Simulation summary

| Formula | Symmetry | Theory | Remark | Result | observed |
|---|---|---|---|---|---|
| barium iodate | C2/c | r²SCAN | - | theoretical band gap 4.1 eV | - |
| AgAuTe4 | P2/c | r²SCAN+rVV10 | - | energy of formation -0.1 eV/atom | - |
| hafnia | Pnma | r²SCAN | - | energy of formation -3.8 eV/atom | HfO2 (monoclinic, P21/c): formation enthalpy = -1144.7 kJ/mol (298 K) |
| RhRuLaP2 | P4/nmm | r²SCAN | - | energy of formation -1.2 eV/atom | - |
| ThNi4Al | Cmmm | r²SCAN | - | volume 14 Å³/atom | - |
| dicobalt arsenide | P-62m | r²SCAN | - | energy of formation 0.0 eV/atom | Co2As (phase not stated): formation enthalpy = -13.5 kcal/mol (298 K) |
| Fe2TlS3 | Cmcm | GGA-PBE | - | largest atomic moment 2.21 μB; magnetisation 0.00 T; lead of parallel spins over the best other order -169 meV per magnetic atom | - |
| ReFeCoO6 | P42nm | r²SCAN+U | - | largest atomic moment 3.94 μB; magnetisation 0.00 T; lead of parallel spins over the best other order -35 meV per magnetic atom | - |
| EuSO3 | P21/m | r²SCAN+rVV10 | the magnetic order is undecided | net moment 1.4 μB/atom | - |
| Mn3SbTe2 | P63/mmc | r²SCAN | - | energy of formation -0.4 eV/atom | - |
| MgBaCl4 | Pnna | r²SCAN+rVV10 | - | energy of formation -2.6 eV/atom | - |
| TlCsF4 | I41/a | r²SCAN | - | net moment 0.0 μB/atom | - |
| IrBiOS2 | C2/m | r²SCAN+D4 | - | volume 17 Å³/atom | - |
| Ni2NpSi2 | I4/mmm | r²SCAN | - | net moment 0.0 μB/atom | - |
| Ir3ReY2B4 | C2 | GGA-PBE | - | energy of formation -0.6 eV/atom | - |
| antimony | Cmce | r²SCAN+rVV10 | - | volume 32 Å³/atom | Sb (R-3m): volume = 29.99 Å³/atom (78 K, diffraction) |
| Bi4O5Se | P-1 | r²SCAN+rVV10 | - | volume 18 Å³/atom | - |
| SnTlF3 | Cmcm | r²SCAN+rVV10 | - | net moment 0.0 μB/atom | - |
| PdHgK2F6 | P21/c | r²SCAN | - | density 5.11 g/cm³; energy above competing phases 23 meV/atom; cohesive energy 3.29 eV/atom | - |
| TaNiBa2O6 | Fm-3m | r²SCAN | - | volume 13 Å³/atom | - |
| borazane | Cmc21 | r²SCAN+D4 | - | volume 8 Å³/atom | NH3BH3 (Pmn21): volume = 8.22 Å³/atom (200 K, diffraction) |
| PtBaNaH5 | Pmmm | HSE | - | net moment 0.0 μB/atom | - |
| TiV2BeGe | I4/mmm | r²SCAN | - | density 5.79 g/cm³; cohesive energy 4.77 eV/atom; states at Fermi level 0.43 per eV per atom | - |
| AuAg3Te2 | P-1 | r²SCAN+rVV10 | - | density 9.13 g/cm³; energy above competing phases 30 meV/atom; cohesive energy 3.10 eV/atom | AuAg3Te2 (petzite, I4132): density = 8.92 g/cm³ |
| Pa2SrO6 | P-3m1 | r²SCAN | - | energy of formation -3.8 eV/atom | - |
| Cs3BAs2 | C2/c | r²SCAN+rVV10 | - | volume 38 Å³/atom | - |
| ZrMn5Si8O24 | P2 | r²SCAN+U+rVV10 | the magnetic order is undecided | largest atomic moment 4.27 μB; magnetisation 0.62 T; lead of parallel spins over the best other order 0.0 meV per magnetic atom | - |
| BiLi3S3 | R3c | r²SCAN | - | volume 20 Å³/atom | - |
| Fe2La2O3Te2 | I4/mmm | r²SCAN | - | net moment 0.0 μB/atom | - |
| SnAu3Na2 | R-3m | r²SCAN | - | energy of formation -0.4 eV/atom | - |
| ZrSrF5 | C2/c | r²SCAN | - | theoretical least direct gap 1.55 eV | - |
| Hg5Sm3 | Cmcm | GGA-PBEsol | - | volume 25 Å³/atom | - |